r2SCAN meta-GGA run on CdSn4Se5 (space group I4/m) (remark: doubtful: the cell's symmetry or starting geometry may have kept it from a lower structure) finished: lowest optical phonon at the zone centre (negative if imaginary) = -46.52 cm⁻¹
PET-OMAD-S+D3(BJ) (machine-learned potential) run on tetragonal NaLiAl2Te4 (space group I-4, no. 82) finished: lowest optical phonon at the zone centre (negative if imaginary) = 26.65 cm⁻¹
HSE06 hybrid DFT run on cubic TiNbTa4 (space group F-43m, no. 216) finished: lowest optical phonon at the zone centre (negative if imaginary) = -92.76 cm⁻¹
r2SCAN meta-GGA run on tetragonal Y3Ru2In (space group P4/mmm, no. 123) finished: lowest optical phonon at the zone centre (negative if imaginary) = 65.91 cm⁻¹
PET-OMat-S+D3(BJ) (machine-learned potential) run on greenockite (CdS), +1.5% [0001]/[1-100] shear strain finished: lowest optical phonon at the zone centre (negative if imaginary) = 40.55 cm⁻¹, mean lattice thermal conductivity at 300 K = 11.66 W/(m K), lattice thermal conductivity across the c axis at 300 K = 11.00 W/(m K), lattice thermal conductivity along the c axis at 300 K = 13.00 W/(m K), mean lattice thermal conductivity at 300 K with a single isotope of each element = 12.24 W/(m K) [observed: unstrained CdS (P63mc): thermal conductivity = 16 W/(m K) (300 K); unstrained CdS (greenockite, P63mc): thermal conductivity = 14 W/(m K) (in the basal plane), thermal conductivity = 16 W/(m K) (along c)]
PET-OMAD-S (machine-learned potential) run on InGa2B2Sb5 (space group R3m) finished: lowest optical phonon at the zone centre (negative if imaginary) = 30.76 cm⁻¹
HSE06 hybrid DFT run on hexagonal Ca2InCuP2 (space group P-6m2, no. 187), at the lattice parameters of Ca2AuCuP2 finished: lowest optical phonon at the zone centre (negative if imaginary) = -147.8 cm⁻¹
HSE06 hybrid DFT run on trigonal Co2Ge2Si (space group P-3m1, no. 164) finished: lowest optical phonon at the zone centre (negative if imaginary) = 147.3 cm⁻¹
GGA-PBEsol run on monoclinic Zn2Sn2S3Se (space group Cm, no. 8) finished: lowest optical phonon at the zone centre (negative if imaginary) = 32.17 cm⁻¹, mean electronic relative permittivity = 8.936, long-wavelength refractive index (mean over directions) = 2.989
HSE06 hybrid DFT run on cubic MnTiF6 (space group Fm-3m, no. 225), uniaxial ε_[111] = +2%, ε_⊥ = 0 finished: lowest optical phonon at the zone centre (negative if imaginary) = 43.96 cm⁻¹
GGA-PBEsol run on tetragonal Mn4Fe (space group I4/m, no. 87), under an applied pressure of 6 GPa finished: lowest optical phonon at the zone centre (negative if imaginary) = 198.0 cm⁻¹
GGA-PBEsol run on rhombohedral TlBiSe2 (space group R3m, no. 160) finished: lowest optical phonon at the zone centre (negative if imaginary) = 43.29 cm⁻¹